Simulation summary

[DD-r²SCANH] orthorhombic SeS in P212121, no. 19, Sb_S (site 2 of 2), substituted fraction x = 1/16 (remark: doubtful): computed widest gap near the Fermi level = 0.970 eV
[DFT-HSE06] (010) orthorhombic La3ScO6 surface in Amm2, no. 38, slab thickness = 14.0 Å: electron affinity = 1.53 eV
[optB86b-vdW] orthorhombic FePtPd6Ni8 in Cmmm, no. 65: net moment = 0.66 μB/atom
[r²SCAN+D3(BJ)-ATM] breyite (CaSiO3) in P-1, no. 2, Cu_Ca (site 3 of 3), substituted fraction x = 1/6: net spin moment of the cell = 1 μB, largest spin moment on one atom = 0.670 μB
[rev-vdW-DF2] tetragonal PuOI in P4/nmm, no. 129: net moment = 1.67 μB/atom
[DFT-HSE06] monoclinic Cr2ZrS4 in C2/m, no. 12: net moment = 0.92 μB/atom
[HISS] (110) tetragonal Y4ScAu5 surface in P4/mmm, no. 123, slab thickness = 4.9 Å: density of states within about 0.2 eV of the Fermi level = 0.757 states/eV per atom
[DFT-r2SCAN] LaNiSb in P63/mmc, Si substituting for Sb, 1 in 8: lattice constant a = 4.373 Å, lattice constant c = 8.498 Å, mean distance from the doped site to its 3 nearest neighbours = 2.340 Å, change in volume per atom = -1.544 %
[DFT (LDA)] Mn4FeRu3Ni4Ga4 in P-43m: energy of formation = -0.14 eV/atom
[DFT-HSE06] (10-10) hexagonal TlCoCl3 surface in P63/mmc, no. 194, slab thickness = 17.6 Å: net moment = 0.60 μB/atom
[DFT-r2SCAN] cubic IrBiS in P213, no. 198: lattice constant a = 6.185 Å; vs observed: a = 6.14 Å (single crystal, single-crystal X-ray diffraction)
[DFT-PBEsol] LaCo2Zn5, (010)-oriented film, around 7 Å in thickness, indices relative to the ordered structure's axes, outermost Zn exchanged for Ag: work function = 4.16 eV